Simulation summary

As1 B2 N1 (P-4m2) (+3% uniaxial strain along [110]) was studied in r2SCAN, where its average transverse strain equals -0.516 %.
Measurements on ScS (Fm-3m) at ambient pressure find a volume of 17.23 Å³/atom (diffraction). Within PET-OMAD-S (machine-learned potential), NaCl-type ScS (at 7.5 GPa) is found to have an average volume per atom of 16.0 A^3/atom.
Within TPSS, L12 ZrIr3 (Pm-3m) is found to have an electronic density of states near the Fermi level (within about 0.2 eV) of 0.664 states/eV per atom and a mean Fermi velocity ⟨v_F⟩ of 5.277 10⁵ m/s.
hexagonal VB2 (+1.5% uniaxial strain along [11-20]) was studied in r2SCAN, where its lowest q = 0 optical phonon frequency ν_opt (minus sign if imaginary) equals 460.7 1/cm, its electron-phonon coupling strength λ equals 0.329 and its electron mean free path at 300 K equals 9.158 nm.
Mo1 P3 Ta1 Ti1 (P3m1) was studied in PBEsol, where its enthalpy of formation equals -0.98 eV per atom.
In the lab, unstrained GeO2 (P42/mnm) shows a volume of 9.26 Å³/atom (diffraction). Within PET-OMat-S+D3(BJ) (machine-learned potential), rutile GeO2 (+0.75% biaxial strain in the (001) plane) is found to have an average volume per atom of 9.7 A^3/atom.
In experiments on NbIr (P4/mmm), the volume is 15.68 Å³/atom (diffraction). CuAu-type NbIr was studied in r2SCAN, where its average volume per atom equals 15.8 A^3/atom.
RhIrAl2 (P4/mmm) (on the lattice of RhNiAl2) was studied in SCAN, where its electronic density of states near the Fermi level (within about 0.2 eV) equals 0.229 states/eV per atom and its mean Fermi velocity ⟨v_F⟩ equals 4.662 10⁵ m/s.